{"compound": "sodalite-type Sr4Al6O12Se", "method": "Boltzmann equation in r²SCAN", "mean width of the phonons, as a share of their frequency, at 300 K by the Boltzmann equation in r2SCAN [%]": 3.71}
{"compound": "NiAs-type ScTe", "space_group": "P63/mmc", "system": "wavelength: 555, thickness: 200", "method": "PBEsol, for the best-conducting or the mean polarisation", "remark": "above a zero of ε1 at 1.34 eV that is too damped to count", "energy of the lowest plasmon for the best-conducting or the mean polarisation [eV]": 16.32}
{"compound": "Re7B3", "space_group": "P63mc", "method": "r2SCAN", "shear modulus [GPa]": 155, "Young's modulus [GPa]": 410}
{"compound": "Ti4WC5", "space_group": "I4/m", "method": "r2SCAN", "width of the hyperbolic range of photon energy [eV]": 0.00, "chroma C*": 6, "lightness L*": 69.6, "redness a*": -1, "yellowness b*": -6, "least plasma energy over polarisations [eV]": 4.50}
{"compound": "chalcopyrite CuGaS2", "method": "r²SCAN+rVV10, Reuss's bound at 300 K", "Reuss bulk modulus at 300 K by r2SCAN [GPa]": 85.7, "experiment": "bulk modulus 96 GPa"}
{"compound": "CuMnO2", "space_group": "C2/m", "system": "gap: HSE06, wavelength: 589, thickness: 100", "method": "r²SCAN+U", "calculated Kane energy of the transition across the least direct gap [eV]": 0.25}
{"compound": "Na2Se2O7", "space_group": "P-1", "system": "temperature: 300", "method": "HSE06", "lattice thermal conductivity along c at 300 K by the Boltzmann equation in HSE06 [W/(m K)]": 0.88}
{"compound": "Ti3TaC", "space_group": "C2/m", "method": "r2SCAN", "energy of formation [eV per atom]": -0.4}
{"compound": "Hf3InC", "space_group": "Pm-3m", "method": "r2SCAN", "shear modulus [GPa]": 83.1, "Young's modulus [GPa]": 211}
{"compound": "La3SbN2", "space_group": "Pmmn", "method": "Boltzmann equation in r²SCAN", "share of the lattice thermal conductivity that is tunnelling between modes at 300 K by the Boltzmann equation in r2SCAN [%]": 5.32, "ratio of the best direction's lattice thermal conductivity to the worst's at 300 K by the Boltzmann equation in r2SCAN": 1.24, "lattice thermal conductivity in its worst direction at 300 K by the Boltzmann equation in r2SCAN [W/(m K)]": 3.01, "mean width of the phonons, as a share of their frequency, at 300 K by the Boltzmann equation in r2SCAN [%]": 1.97, "mean lattice thermal conductivity at 300 K by the Boltzmann equation in r2SCAN [W/(m K)]": 3.28}
{"compound": "PbTi2O6", "space_group": "C2/m", "method": "r2SCAN", "volume [Å³ per atom]": 12}
{"compound": "Mn2Co3Si", "space_group": "P63/mmc", "system": "double counting: fixed, bands: r2scan, kelvin: 600, wavelength: 5000", "method": "r²SCAN+DMFT at 600 K with a fixed double counting, paramagnetic, from the conductivity under 0.5 eV", "plasma energy of the conductivity under 0.5 eV by DMFT [eV]": 4.47}